DFT results

Formula, Symmetry, Method, Average volume per atom [Å3/atom], lab value
Ag5Zn8, I-43m, PBEsol, 15.1, volume 15.62 Å³/atom (diffraction)